Calculated properties

At the DFT-LDA level, a (010) slab of monoclinic CsK₄ in C2/m (14.7-Å-thick slab) shows a surface energy γ of 0.11 J/m2.
At the PET-MAD-S 1.6+D3(BJ) (machine-learned potential) level, rhombohedral AgP₂BiSe₆ in R3̄ shows a cell volume per atom of 25.6 Å^3/atom. Experimentally, AgP2BiSe6 (R-3) has a volume of 25.30 Å³/atom (293 K, diffraction).
At the DFT (PBEsol) level, a neutral Zn antisite on the Ge site (ZnGe) in trigonal ZnGeN₂ in P3m1 (36 atoms/cell) shows a mean outward NN displacement Δr around the defect of 0.123 Å and a largest host-atom relaxation distance of 0.125 Å.
According to GLLB-SC, monoclinic Zn₂GeSiN₄ in Pc has a reciprocal of the direction-averaged inverse hole effective mass of 0.688 m_e.
At the DFT (PBEsol) level, the neutral Li self-interstitial (Liᵢ) in orthorhombic LiCl in Immm (32-atom supercell at +1.6% (110) epitaxial strain) shows a largest host-atom relaxation distance of 0.595 Å.
At the PBE+D3(BJ) level, a two-dimensional structure of rhombohedral Sb₂Se₃ in R3̄m (3-layer stack) shows a cleaving energy of 0.42 J/m2.
At the PBE+U level, a (010) slab of monoclinic ScCu₃In₂O₆ in C2/m (4.9-Å-thick slab) shows an E_vac − E_VBM of 4.58 eV.
According to DFT (PBEsol), half-Heusler NiMnSb in F4̄3m has a magnetic moment of 1.33 μB per atom. Experiment gives NiMnSb (F-43m) a saturation moment per atom of 1.317 μB (half-Heusler, MgAgAs-type C1b, single crystal, 2 K, SQUID-VSM magnetometry).